In the lab, SmRu2 (Fd-3m) shows a volume of 18.03 Å³/atom (diffraction). When SmRu2 [P63/mmc] is calculated with r2SCAN, the V/N is 18.1 A^3/atom.